First-principles data

Compound  Space group  Case  Theory  Remark  Result  experimental value
GaAlB2N4  P3m1  point defect V_N^{0} (next to 4 B), 32-atom supercell, elemental reference states  DFT-LDA  -  formation enthalpy 6.2 eV  -
FeCoPd  I4mm  -  DFT (PBE)  -  cell parameter a 2.811 Å; lattice constant c 9.834 Å; crystallographic density Dx 9.453 g/cm3; mean nearest-neighbor separation 2.488 Å; closest atom–atom distance 2.397 Å  -
TiAl  Pmmm  point defect Zn_Ti (next to 5 Al and 7 Ti), 16.7% Zn substitution  DFT (PBE)  -  DOS near EF (about ±0.4 eV) 0.825 states/eV per atom  -
HfSiO4  I41/amd  (110) surface, 4.7 Å film  revPBE  -  electron affinity (EA) 3.4 eV  -
Ti2GeSi3(110) slab  C2221  slab thickness = 11.9 Å  DFT (PBEsol)  -  mean nearest-neighbor separation 2.519 Å; film thickness (nucleus to nucleus) 10.95 Å; closest atom–atom distance 2.475 Å  -
BaNiS2  P4/nmm  -  DFT (PBEsol)  -  cell parameter a 4.350 Å; lattice constant c 8.790 Å; crystallographic density Dx 5.194 g/cm3; mean nearest-neighbor separation 2.485 Å; closest atom–atom distance 2.267 Å  a = 4.44, c = 8.912 Å (300 K, synchrotron powder XRD), density 4.94 g/cm³ (tetragonal, single crystal, directly measured density)
Be2SeS  P-4m2  -  PBE+D3  doubtful: it includes the strain energy of another functional's geometry  BeSe–BeS mixing energy (F-43m endmembers as reference) -55.00 meV/atom  -
β-Li2SO4  -  -  DFT (PBEsol)  -  electron band mass 0.64 mₑ  -
post-perovskite CaIrO3  -  point defect Ta_Ir, sublattice concentration 1/6  DFT (PBE)  doubtful  total spin moment per cell 1.959 μB  -
Pt4GeSi3  Pm  point defect H_i^{0}, supercell of 32 atoms  DFT (PBE)  -  DOS near EF (about ±0.4 eV) 0.267 states/eV per atom  -
Ti4Si3Ge  Cmmm  -  PET-OMAD-S (machine-learned potential)  -  E_f -0.6 eV atom⁻¹  -
LiAgReI6  R3  -  DFT (r2SCAN)  doubtful: it includes the strain energy of another functional's geometry  E_f -0.6 eV atom⁻¹  -